{"compound": "C7H5NS5", "space_group": "P-1, no. 2", "system": "-1.5% uniaxial strain parallel to [100]", "method": "vdW-DF3-opt2", "computed band gap [eV]": 0.92}
{"compound": "Sc2OS2", "space_group": "P4/nmm, no. 129", "system": "+1.2% biaxial strain parallel to (001)", "method": "DFT-PBEsol", "computed band gap [eV]": 0.00}
{"compound": "ordered Ba0.5Sr0.5Cl2", "space_group": "P4/mmm, no. 123", "method": "DFT-HSE06", "formation energy per atom [eV/atom]": -2.70}
{"compound": "PbCdSn2Se4", "space_group": "P2/m, no. 10", "method": "DFT-r2SCAN", "bulk modulus B0 [GPa]": 56}
{"compound": "Cd2SnSe3S", "space_group": "Cm, no. 8", "method": "DFT-HSE06", "electron effective mass m* [m0]": 0.20}
{"compound": "Ti3Se4", "space_group": "C2/m, no. 12", "system": "[010]–[001] shear strain: +2.4%", "method": "DFT-PBEsol", "remark": "doubtful", "net magnetic moment μ [Bohr magnetons per atom]": 0.03}
{"compound": "CBrN", "space_group": "I4mm, no. 107", "system": "under 2 GPa pressure", "method": "PBEsol+D3(BJ)", "computed band gap [eV]": 4.83}
{"compound": "ordered Mg0.2Cd0.4Hg0.4Te", "space_group": "Imm2, no. 44", "system": "+1.5% biaxial strain parallel to (001)", "method": "DFT-r2SCAN", "computed band gap [eV]": 0.63}
{"compound": "Pt2Al3", "space_group": "P63/mmc, no. 194", "system": "under 9 GPa pressure", "method": "DFT-HSE06", "computed band gap [eV]": 0.00}
{"compound": "SrVF6", "space_group": "R-3m, no. 166", "system": "↑↓↑↓ spin stacking of (10-10) planes", "method": "DFT-PBEsol", "remark": "doubtful: the gap is so narrow that the bands may be crossed or inverted", "computed band gap [eV]": 0.03}
{"compound": "WAlO4", "space_group": "Cm, no. 8", "method": "PET-MAD-S 1.6 (machine-learned potential)", "atomic volume [A^3/atom]": 10.1, "measured": "WAlO4 (C2/m): volume 9.78 Å³/atom (diffraction)"}
{"compound": "Na2SO3", "space_group": "P21/c", "system": "on the lattice of Ag2SO3", "method": "DFT-r2SCAN", "average distance from each atom to its closest neighbor [Å]": 1.772, "⟨dNN⟩ (Na site, 4-fold coordination) [Å]": 2.337}
{"compound": "Mg4Pt3Al", "space_group": "P4/mmm, no. 123", "method": "r²SCAN-L", "computed band gap [eV]": 0.00}
{"compound": "SbGaCl6", "space_group": "C2, no. 5", "method": "HSE06+D3", "absorption edge at α = 10 μm⁻¹ [eV]": 4.125, "reflectance at 589 nm [%]": 11.49, "index of refraction n for 589 nm light": 2.026, "imaginary part of the refractive index at 589 nm": 0.000, "index of refraction n for 193 nm light": 2.488, "imaginary part of the refractive index at 193 nm": 1.004}
{"compound": "FeGe2F6", "space_group": "P-1, no. 2", "system": "-1% biaxial strain parallel to (001)", "method": "rev-vdW-DF2", "maximum local spin moment [μ_B]": 3.645, "elastic strain energy [meV atom⁻¹]": 0.715, "average in-plane stress (tensile positive) [GPa]": -0.428}
{"compound": "ErOH", "space_group": "F-43m, no. 216", "method": "MACE-MPA-0 (machine-learned potential)", "wavenumber of the lowest-lying optical phonon at the Brillouin zone centre (negative if imaginary) [cm⁻¹]": 234.9}
{"compound": "LaCo2B2", "space_group": "I4/mmm", "method": "DFT-r2SCAN", "formation energy per atom [eV/atom]": -0.46}
{"compound": "Mg2CdHg3O6", "space_group": "C2/m, no. 12", "method": "DFT-r2SCAN", "remark": "without LO-TO splitting", "maximum zone-center phonon frequency (no LO-TO splitting) [cm⁻¹]": 670}
{"compound": "TeAsCl", "space_group": "P3m1, no. 156", "method": "r²SCAN+D3(BJ)", "Voigt–Reuss–Hill shear modulus [GPa]": 19.76, "VRH-averaged elastic modulus E [GPa]": 49.11, "C11 [GPa]": 84.17, "C12 [GPa]": 20.07, "C13 [GPa]": 16.01}
{"compound": "CsCuF6", "space_group": "R-3", "system": "+0.5% biaxial strain in the (10-10) plane", "method": "DFT-r2SCAN", "atomic volume [A^3/atom]": 16.5}
{"compound": "Ba2CoB2O6", "space_group": "R-3m, no. 166", "system": "under biaxial strain of +3.6% in the (0001) plane, other dimensions fixed", "method": "optB88-vdW", "remark": "doubtful: the average over energy may be far from the value at the Fermi level itself, and can even change the other way", "electronic density of states near the Fermi level (within about 0.4 eV) [states/eV per atom]": 0.336}
{"compound": "SrNbSb2", "space_group": "R-3m, no. 166", "method": "DFT-HSE06", "computed band gap [eV]": 0.00}
{"compound": "C10H14N4NiO10", "space_group": "P-1, no. 2", "system": "under 6 GPa pressure", "method": "r²SCAN+rVV10", "net magnetic moment μ [Bohr magnetons per atom]": 0.05}
{"compound": "scheelite-type calcium molybdate", "system": "+1.6% biaxial strain parallel to (100)", "method": "DFT-r2SCAN", "hole effective mass (harmonic mean over directions) [m0]": 2.169, "elastic strain energy [meV atom⁻¹]": 2.467, "average in-plane stress (tensile positive) [GPa]": 2.137}
{"compound": "FeCoNi6B4", "space_group": "Amm2, no. 38", "system": "under 8 GPa pressure", "method": "DFT-PBEsol", "electronic density of states near the Fermi level (within about 0.4 eV) [states/eV per atom]": 0.755, "spin polarisation in the vicinity of the Fermi level [%]": -14.52, "maximum local spin moment [μ_B]": 1.515}
{"compound": "MnPd3Ni12", "space_group": "P4/mmm, no. 123", "method": "r²SCAN+rVV10", "electronic density of states near the Fermi level (within about 0.4 eV) [states/eV per atom]": 0.994, "spin polarisation in the vicinity of the Fermi level [%]": -69.24, "maximum local spin moment [μ_B]": 3.633}
{"compound": "SrZnF4", "space_group": "Cmcm, no. 63", "method": "PET-MAD-S 1.6 (machine-learned potential)", "Voigt–Reuss–Hill shear modulus [GPa]": 25.87, "VRH-averaged elastic modulus E [GPa]": 67.76, "VRH Poisson's ratio": 0.310, "isotropic aggregate VP [km/s]": 4.557, "vt (polycrystal) [km/s]": 2.393, "Debye temperature from elastic wave velocities [K]": 330.4}
{"compound": "C7H13Cl2N", "space_group": "P212121, no. 19", "method": "MS1", "computed smallest direct gap [eV]": 5.656}
{"compound": "ordered GaP0.2As0.8", "space_group": "Imm2, no. 44", "system": "under biaxial strain of +3% in the (001) plane, other dimensions fixed", "method": "GFN1-xTB (tight binding)", "elastic strain energy [meV atom⁻¹]": 16.14, "average in-plane stress (tensile positive) [GPa]": 3.401}
{"compound": "Zr2NiGeSi", "space_group": "C2/m, no. 12", "system": "+1.2% biaxial strain parallel to (001)", "method": "DFT-r2SCAN", "electronic density of states near the Fermi level (within about 0.2 eV) [states/eV per atom]": 0.526, "elastic strain energy [meV atom⁻¹]": 3.570, "average in-plane stress (tensile positive) [GPa]": 2.994}
{"compound": "Ba2Bi2O5", "space_group": "P21/c", "system": "at 3 GPa", "method": "SevenNet-l3i5 (machine-learned potential)", "atomic volume [A^3/atom]": 18.5}
{"compound": "RuCu3Al6", "space_group": "P3m1, no. 156", "method": "DFT-HSE06", "electronic density of states near the Fermi level (within about 0.2 eV) [states/eV per atom]": 0.168}